DFT results

HfSiC2 in P3m1 (uniaxially strained by -2.4% along [1-100]) was studied in DFT (PBE), where its volume equals 13.2 Å³ per atom.
Within r²SCAN+rVV10, Al3N2As in P3m1 is found to have a resistivity times mean free path, ρλ (along c) of 24.56 10⁻¹⁶ Ω m².
ordered Sc0.5Al0.5N in P3m1 (biaxially strained by +1.6% in the (0001) plane) was studied in DFT (PBEsol) (remark: without LO-TO splitting), where its highest zone-center phonon equals 642 cm⁻¹.
Within DFT (PBEsol), AlN is found to have an electron effective mass of 0.30 electron masses.
ZnSe (uniaxially strained by +1% along [001]) was studied in DFT (PBE), where its hole mass (harmonic mean over directions) equals 0.207 m_e, its energy relative to the unstrained cell equals 0.358 meV/atom and its uniaxial stress, positive in tension equals 0.484 GPa. Measurements on unstrained ZnSe (zincblende, F-43m) find a hole mass of 0.6 m_e (300 K).
ordered Mg0.75Zn0.25O in P4/mmm (biaxially strained by -2.4% in the (001) plane) was studied in PW91, where its energy relative to the unstrained cell equals 11.10 meV/atom and its mean in-plane stress, positive in tension equals -8.303 GPa.
YNi2Si2 in I4/mmm was studied in LAK, where its volume equals 15.2 Å³ per atom. As measured, it has a volume of 14.97 Å³/atom (diffraction).
PbFCl-type BaFCl (at a pressure of 3 GPa) was studied in DFT-LDA, where its volume equals 20.7 Å³ per atom. When BaFCl (P4/nmm) at ambient pressure is measured, the volume is 23.25 Å³/atom (diffraction).
Within HSE03, c-BN is found to have a calculated band gap of 5.55 eV. Experiment gives BN (F-43m) a band gap of 6.4 eV (zincblende, 300 K).
Within r2SCAN meta-GGA, O3-LiCoO2 is found to have an electron effective mass of 1.61 electron masses.
Within DFT-LDA, ordered LiI0.75Br0.25 in Pm-3m is found to have a volume of 23.2 Å³ per atom.
MgCN2 in R-3m (biaxially strained by +1.2% in the (0001) plane) was studied in HSE06@PBE, where its calculated smallest direct gap equals 5.757 eV.
Within r2SCAN meta-GGA, rock-salt YAs in Fm-3m (remark: doubtful) is found to have a phonon-limited resistivity at 300 K of 34.7 μΩ cm.
Within r²SCAN+SOC, TiMoN2 in P6_3/mmc is found to have a volume of 9.8 Å³ per atom.
ZrC2 in P6/mmm (same cell size and shape as ZrB2) was studied in DFT (PBE), where its density of states within about 0.2 eV of the Fermi level equals 0.323 states/eV per atom and its mean Fermi velocity equals 8.118 10⁵ m/s.
Within revPBE, CsCl-type RhAl is found to have a density of states within about 0.2 eV of the Fermi level of 0.296 states/eV per atom and a mean Fermi velocity of 5.437 10⁵ m/s.
Within LDA (VWN), AlH3 in R-3c (at a pressure of 5 GPa) is found to have an electron effective mass of 0.33 electron masses.
Within vdW-DF2, L12 TaCo3 is found to have a density of states within about 0.2 eV of the Fermi level of 0.875 states/eV per atom and a mean Fermi velocity of 2.753 10⁵ m/s.
La6AlInN2 in Fm-3m was studied in PET-OMAD-S (machine-learned potential), where its volume equals 26.2 Å³ per atom.
NaAg2Sb in Fm-3m was studied in r2SCAN meta-GGA, where its density of states within about 0.2 eV of the Fermi level equals 0.094 states/eV per atom.
hcp Sc in P6_3/mmc was studied in DFT (PBE), where its bulk modulus equals 55 GPa. Measurements on it find a bulk modulus of 56.6 GPa (hexagonal).
Within DFT (PBEsol), alpha-B6O (biaxially strained by -2% in the (0001) plane) is found to have a calculated smallest direct gap of 1.898 eV.
B1 SiC was studied in PET-MAD-S 1.6 (machine-learned potential), where its volume equals 8.2 Å³ per atom. When SiC (R3m) is measured, the volume is 10.35 Å³/atom (diffraction).
Within r2SCAN meta-GGA, Pt2Cu in P-3m1 (same cell size and shape as Al2Cu) is found to have a phonon-limited resistivity at 300 K of 9.4 μΩ cm.